Simulation summary

Experimentally, undoped Al2Se3 (Cc) has a band gap of 3.1 eV. With HSE06@PBE, we obtain for a neutral Se-site vacancy (site 2 of 3) in aluminium selenide (Al2Se3) (space group Cc) (30 atoms per supercell) a calculated largest energy gap near the Fermi level of 2.377 eV and a calculated ε(lowest unoccupied) − ε(highest occupied) of 2.377 eV.